Compound & Symmetry & System & Method & Remark & Total magnetic moment per atom [Bohr magnetons per atom] & measured \\
\hline
MnRhAs & P$\bar{6}$2m, #189 & spins up-up-down & DFT (PBEsol) & - & 0.3 & - \\
VReFe$_4$ & F$\bar{4}$3m, #216 & +2% biaxial strain in the (001) plane & DFT (r2SCAN) & doubtful & 1.6 & - \\
LiFeI$_4$ & P2/m, #10 & - & rev-vdW-DF2 & - & 0.7 & - \\
FeCo$_2$PtN & P4/mmm, #123 & - & HSE12 & - & 1.5 & - \\
Na2ScCrSe4 & P2/m & spins up-up-down & AM05 & - & 0.1 & - \\
RbFeF$_6$ & R$\bar{3}$, #148 & - & DFT (PBEsol) & - & 0.4 & - \\
FeAlSn & I4mm, #107 & on the lattice of FeAlGe & DFT (PBEsol) & - & 0.3 & - \\
MnIr$_3$ & I4/mmm, #139 & spins parallel & DFT-LDA & - & 0.4 & - \\
cubic Laves phase HoAl$_2$ & - & - & DFT (PBEsol) & not the ground state; doubtful: the cells may differ in a second way, such as a distortion that only some of them made, so their differences needn't come from the stated change & 1.2 & saturation moment per atom = 2.973 μB (single crystal, 4 K, SQUID magnetometry) \\
DyRu2BP & Cmcm & - & hybrid DFT (HSE06) & - & 1.0 & - \\
HfTiVS$_6$ & P3m1, #156 & on the lattice of HfTiVSe6 & vdW-DF-C09 & - & 0.1 & - \\
Co$_2$PdCu$_2$ & C2/m, #12 & spins up-up-down & OFR2 & - & 0.3 & - \\
Mn$_2$Ru$_2$PdPt$_5$Ni$_6$ & Fmm2, #42 & - & BEEF-vdW & - & 1.0 & - \\
NpNi2Ge2 & I4/mmm & - & DFT (PBEsol) & not the ground state & 0.7 & - \\
Co$_3$CuAl$_2$ & P3m1, #156 & at 4.5 GPa & v2-sregTM & - & 0.6 & - \\
cubic Laves phase TmAl$_2$ & - & - & DFT (PBEsol) & - & 0.4 & saturation moment per atom = 1.56 μB (C15) \\